Simulation summary

Ge<sub>3</sub>TeSe<sub>2</sub> (P3m1) by optB86b-vdW => volume 24.3 Å³/atom
HfNb2C2 (Immm) by DFT (r2SCAN) => volume 13.9 Å³/atom
Au2ZnGa2 (P63/mmc) by DFT (r2SCAN) => volume 18.6 Å³/atom
Pb<sub>2</sub>Bi<sub>2</sub>O<sub>2</sub>S<sub>3</sub> (C2/m) by r2SCAN+rVV10 => volume 22.4 Å³/atom
Mn<sub>13</sub>Fe<sub>3</sub> (Amm2) by DFT (r2SCAN) => volume 13.5 Å³/atom
monoclinic wolframite scandium niobate by DFT (r2SCAN) => volume 11.6 Å³/atom
Cs<sub>2</sub>Pd<sub>3</sub>S<sub>4</sub> (Fmmm) by r2SCAN+rVV10 => volume 25.9 Å³/atom; vs experimental value: Cs2Pd3S4 (C2/m): volume 25.94 Å³/atom (diffraction)
Mn<sub>5</sub>Ge<sub>3</sub> (P6<sub>3</sub>/mcm) by DFT (r2SCAN) => volume 14.0 Å³/atom
BiMoO<sub>4</sub> (Pna2<sub>1</sub>) by DFT (r2SCAN) => volume 13.5 Å³/atom
PrNi<sub>4</sub>As<sub>2</sub> (P4<sub>2</sub>/mnm) by DFT (r2SCAN) => volume 14.6 Å³/atom
yttrium scandium aluminum garnet (Ia-3d) by r2SCAN+rVV10 => volume 11.6 Å³/atom; vs experimental value: volume 11.55 Å³/atom (diffraction)
LaY<sub>3</sub>Se<sub>4</sub> (R-3m) by r2SCAN+rVV10 => volume 24.7 Å³/atom
Li<sub>2</sub>CdSnSe<sub>4</sub> (Pmn2<sub>1</sub>) by r2SCAN+rVV10 => volume 25.8 Å³/atom; vs experimental value: Li2CdSnSe4 (Pna21): volume 25.80 Å³/atom (293 K, diffraction)
Rb2Pd3S4 (Fddd) by r2SCAN+rVV10 => volume 24.0 Å³/atom
CeIrGe<sub>3</sub> (I4mm) by DFT (r2SCAN) => volume 19.6 Å³/atom
VW<sub>2</sub>B<sub>4</sub> (Immm) by DFT (r2SCAN) => volume 9.3 Å³/atom
lanthanum platinum borocarbide (I4/mmm) by r2SCAN+rVV10 => volume 13.4 Å³/atom
dysprosium aluminate perovskite by DFT (r2SCAN) => volume 10.1 Å³/atom
TiTaN (P3m1) by DFT (r2SCAN) => volume 12.8 Å³/atom
Y2IrSn2 (C2/m) by DFT (r2SCAN) => volume 24.1 Å³/atom
ZrOTe (P4/nmm) by hybrid DFT (HSE06) => volume 21.0 Å³/atom
Dy<sub>5</sub>AuTl<sub>4</sub> (P4/mmm) by DFT-PBEsol => volume 25.1 Å³/atom
Mg<sub>2</sub>CdS<sub>3</sub> (Fdd2) by r2SCAN+rVV10 => volume 23.3 Å³/atom
Ba<sub>5</sub>OS<sub>4</sub> (R-3m) by rev-vdW-DF2 => volume 29.8 Å³/atom
Sr4V3O10 (I4/mmm) by r2SCAN+U => volume 12.2 Å³/atom
Ba<sub>4</sub>P<sub>2</sub>O (Pbca) by r2SCAN+rVV10 => volume 31.5 Å³/atom
Co8Ge (I4/mmm) by DFT (r2SCAN) => volume 11.2 Å³/atom
Cs<sub>2</sub>MnS<sub>2</sub> (Ibam) by DFT (r2SCAN) => volume 32.9 Å³/atom; vs experimental value: volume 33.54 Å³/atom (diffraction)
La3As2Cl (Immm) by DFT (r2SCAN) => volume 28.6 Å³/atom
Sr2InNbO6 (P21/c) by DFT (r2SCAN) => volume 13.4 Å³/atom; vs experimental value: volume 13.36 Å³/atom (diffraction)
TiNb<sub>2</sub>C<sub>3</sub> (C2/m) by DFT (r2SCAN) => volume 10.9 Å³/atom
Sc<sub>12</sub>Ni<sub>6</sub>Bi (R-3) by DFT (r2SCAN) => volume 19.6 Å³/atom